CsRbLi<sub>2</sub>Te<sub>2</sub> [P4mm, #99] by GGA-PBEsol -> V/N 32.8 Å³ per atom
Mg<sub>3</sub>ZnO<sub>4</sub> [Pmmm, #47] by PBEsol on HSE06 bands with spin–orbit coupling -> orientation-averaged electron mobility at 300 K 243.2 cm²/Vs
Rb2ZnF6 [Fm-3m] by HISS -> V/N 17.3 Å³ per atom
NaGeSb [R3m, #160] by vdW-DF -> formation energy per atom -0.26 eV per atom
BeTe [P-3m1, #164] by B1WC -> calculated band-gap energy 2.69 eV; vs experimental value: BeTe (F-43m): band gap 2.8 eV (indirect)
orthorhombic Ba<sub>2</sub>In<sub>2</sub>O<sub>5</sub>, -1% isotropic strain within the (001) plane by r²SCAN -> a-axis lattice constant 16.54 angstrom, b lattice parameter 6.074 angstrom, c lattice constant 6.034 angstrom, crystal density 6.402 g/cm^3, ⟨d<sub>NN</sub>⟩ 2.208 angstrom, shortest bond length from In to its first coordination sphere 2.031 angstrom; vs experimental value: Ba2In2O5 (Ima2): a = 16.754, b = 6.105, c = 5.973 Å (diffraction, on the paper's own axes)
ZrTiSi [I4/mmm], +1.2% biaxial strain in the (001) plane by GGA-PBEsol -> electronic density of states near the Fermi level (within about 0.2 eV) 0.953 states/eV per atom, E<sub>strain</sub> 4.399 meV atom⁻¹, average in-plane normal stress (+ tensile, − compressive) 3.293 GPa
BaAgAl<sub>6</sub> [P4/mmm, #123] by PET-OMat-S (machine-learned potential) (remark: without LO-TO splitting) -> top zone-centre optical mode 341 1/cm